Calculations on GdPdHg (P-62m) with r2SCAN yield a bulk elastic modulus of 94 GPa.
Calculations on RbPbPS4 (P212121) with r2SCAN yield a net magnetization of 0.00 μ_B/atom.
With r2SCAN, we obtain for FeBe3 (P3m1) a modulus of elasticity in shear of 141 GPa and a Young modulus of 308 GPa.
With HSE06, we obtain for K2AgLuCl6 (Fm-3m) a formation energy from the elements of -1.93 eV per atom.
With r2SCAN, we obtain for RbO4 (I-42m) (remark: the magnetic order is undecided) a net magnetization of 0.20 μ_B/atom.
With r2SCAN+rVV10, we obtain for CsGaBr3 (Fm-3m) a cell volume per atom of 32.4 A^3/atom.
With r2SCAN, we obtain for LaYPd6 (Fm-3m) a calculated band gap Eg of 0.00 eV.
Calculations on Ra2BaAg3P3 (P-62m) with a fit to the RPA's screening (on r2SCAN's bands) yield an inverse screening length of 1.25 Å⁻¹.
With r2SCAN+U+rVV10, we obtain for Cr2TaO6 (P42/mnm) a net magnetization of 0.56 μ_B/atom.
With r2SCAN+rVV10, we obtain for Fe3Co5 (P-4m2) a highest magnetic moment on any atom of 2.89 Bohr magnetons, a volume magnetization μ0M of 2.34 T, an absolute value of the spin polarization at EF of 64 % and an energy advantage of parallel spin alignment over the best alternative arrangement of 171 meV per magnetic atom.
Calculations on NpVB4 (Cmmm) (spin-restricted) with r2SCAN yield a cell volume per atom of 9.7 A^3/atom.
With PBE, we obtain for B2 AuZn a cell volume per atom of 16.2 A^3/atom. When it is measured, the volume is 15.48 Å³/atom (diffraction).
With PBE, we obtain for Gd2Y3P4 (C2/m) a formation energy from the elements of -1.48 eV per atom.
Calculations on Mn3TiO6 (R3) with HSE06 yield a HSE06 band gap of 1.97 eV.
Calculations on LiAc2TaO6 (I4/m) with r2SCAN yield a density of 9.26 g cm⁻³, an energy relative to competing phases of 7 meV per atom and a cohesion energy of 6.75 eV per atom.
Calculations on InZrS2 (P63/mmc) with r2SCAN yield a density of 4.73 g cm⁻³, a cohesion energy of 4.79 eV per atom and a density of states at the Fermi level of 0.52 per eV per atom.
With the RPA on formation and cohesion (on PBEsol's orbitals), we obtain for LaNi2Ga2 (I4/mmm) a random-phase-approximation (RPA) formation energy of -0.54 eV per atom.
With HSE06, we obtain for beta-GaAlO3 a calculated band gap Eg of 5.14 eV. In experiments on GaAlO3 (alloy, R-3c), the band gap is 6.45 eV (film, XPS energy-loss onset).
Calculations on MoSi2-type Ti2Zn (I4/mmm) with PBE yield a density of 5.45 g cm⁻³, an energy relative to competing phases of -19 meV per atom, a cohesion energy of 4.05 eV per atom and a density of states at the Fermi level of 1.08 per eV per atom.
Calculations on CuBS2 (Pmc21) with r2SCANh yield a formation energy from the elements of -0.43 eV per atom.
Calculations on Ca2SCl2 (P-3m1) with evGW0 yield a calculated band gap Eg of 6.58 eV.
With r2SCAN+D4, we obtain for Sb2OCl8 (C2/m) a density of 2.88 g cm⁻³ and an energy relative to competing phases of 28 meV per atom.
Calculations on MgWMoO7 (R3m) with r2SCAN yield a net magnetization of 0.00 μ_B/atom.
Calculations on CoFeF6 (P21/c) (transition: Néel) with r2SCAN+U linear response yield a Néel temperature in the mean-field approximation (linear response) of 513 K, a Weiss temperature from linear-response exchange parameters of -464 K, a linear-response magnon bandwidth W of 73 meV and a spin-wave speed c from linear-response exchange parameters of 20.9 km s⁻¹.